{"compound": "rhombohedral Zr3NbC4", "space_group": "R-3m", "system": "+1% (0001) biaxial strain, out-of-plane dimension fixed", "method": "PBE", "density of electronic states g(E) within roughly 0.2 eV on either side of the Fermi level [states/eV per atom]": 0.275, "strain energy [meV/atom]": 4.384, "average of the two in-plane principal stresses (tension taken as positive) [GPa]": 5.641}
{"compound": "IrV3O6", "space_group": "R3m", "method": "rSCAN", "density of electronic states g(E) within roughly 0.2 eV on either side of the Fermi level [states/eV per atom]": 0.478}
{"compound": "trigonal Sn2CGe", "space_group": "P3m1", "system": "+1% axial strain in the [0001] direction", "method": "AM05", "density of electronic states g(E) within roughly 0.2 eV on either side of the Fermi level [states/eV per atom]": 0.208, "⟨vF⟩ [10⁵ m/s]": 3.992, "strain energy [meV/atom]": 1.002, "uniaxial stress (+ tensile, − compressive) [GPa]": 1.403}
{"compound": "Ti2TaMo3", "space_group": "Cmmm", "method": "PBE", "density of electronic states g(E) within roughly 0.2 eV on either side of the Fermi level [states/eV per atom]": 1.084}
{"compound": "Nb2Se3S", "system": "sheet, +0.75% biaxial strain in its plane", "method": "PBE", "density of electronic states g(E) within roughly 0.2 eV on either side of the Fermi level [states/eV per atom]": 0.854, "strain energy [meV/atom]": 1.297, "mean normal membrane stress (tension positive) [N/m]": 0.888}
{"compound": "ZrTiN2", "space_group": "R-3m", "system": "-0.8% biaxial strain in the (0001) plane", "method": "PBEsol", "density of electronic states g(E) within roughly 0.2 eV on either side of the Fermi level [states/eV per atom]": 0.379, "strain energy [meV/atom]": 2.008, "average of the two in-plane principal stresses (tension taken as positive) [GPa]": -3.710}
{"compound": "PdAuSn8", "space_group": "C222", "system": "+2% biaxial strain in the (001) plane", "method": "WC", "density of electronic states g(E) within roughly 0.2 eV on either side of the Fermi level [states/eV per atom]": 0.468}
{"compound": "TiTaO4", "space_group": "P-4m2", "method": "r2SCAN", "density of electronic states g(E) within roughly 0.2 eV on either side of the Fermi level [states/eV per atom]": 0.379, "spin polarization around the Fermi energy [%]": 79.48, "maximum local spin moment [μ_B]": 0.782}
{"compound": "trigonal SrMgCuP2", "space_group": "P3m1", "method": "PBEsol", "density of electronic states g(E) within roughly 0.2 eV on either side of the Fermi level [states/eV per atom]": 0.468}
{"compound": "SnZrBi2Br2", "system": "free-standing 2D crystal", "method": "PBE", "remark": "doubtful", "density of electronic states g(E) within roughly 0.2 eV on either side of the Fermi level [states/eV per atom]": 0.465}
{"compound": "Si2GeSn", "space_group": "R3m", "method": "PBE", "density of electronic states g(E) within roughly 0.2 eV on either side of the Fermi level [states/eV per atom]": 0.059}
{"compound": "monoclinic SiC", "space_group": "Cm", "system": "-0.8% axial strain in the [010] direction", "method": "GFN1-xTB (tight binding)", "remark": "doubtful: it relaxed to a cell whose proportions differ from the given one's by over 8%", "density of electronic states g(E) within roughly 0.2 eV on either side of the Fermi level [states/eV per atom]": 0.325, "strain energy [meV/atom]": 0.293, "uniaxial stress (+ tensile, − compressive) [GPa]": -1.064}
{"compound": "Co", "space_group": "Fm-3m", "expt.": "Young's modulus 199.7 GPa (β (fcc), 298 K), C11 225 GPa (298 K); Co (ε, hexagonal, P63/mmc): shear modulus 76 GPa", "method": "revPBE", "density of electronic states g(E) within roughly 0.2 eV on either side of the Fermi level [states/eV per atom]": 1.181, "⟨vF⟩ [10⁵ m/s]": 3.722, "spin polarization around the Fermi energy [%]": -74.28, "modulus of rigidity (Hill average) [GPa]": 97.33, "isotropic Young's modulus in the Voigt–Reuss–Hill (VRH) scheme [GPa]": 250.3, "C11 [GPa]": 273.7}
{"compound": "hexagonal KMo2AgC2", "space_group": "P-6m2", "system": "under uniaxial strain of +1.5% in the [0001] direction, other dimensions fixed", "method": "RPBE", "density of electronic states g(E) within roughly 0.2 eV on either side of the Fermi level [states/eV per atom]": 0.683, "strain energy [meV/atom]": 1.980, "uniaxial stress (+ tensile, − compressive) [GPa]": 2.395}
{"compound": "Sc2V2GeSi", "space_group": "P4mm", "system": "+1% uniaxial strain along [100]", "method": "PBE", "density of electronic states g(E) within roughly 0.2 eV on either side of the Fermi level [states/eV per atom]": 0.890, "spin polarization around the Fermi energy [%]": 4.97, "maximum local spin moment [μ_B]": 0.172, "strain energy [meV/atom]": -0.058, "uniaxial stress (+ tensile, − compressive) [GPa]": -0.285}
{"compound": "rock-salt LaSe", "space_group": "Fm-3m", "method": "r2SCAN", "density of electronic states g(E) within roughly 0.2 eV on either side of the Fermi level [states/eV per atom]": 0.590, "⟨vF⟩ [10⁵ m/s]": 7.052, "modulus of rigidity (Hill average) [GPa]": 34.08, "isotropic Young's modulus in the Voigt–Reuss–Hill (VRH) scheme [GPa]": 88.56, "C11 [GPa]": 179.9, "C12 [GPa]": 20.48}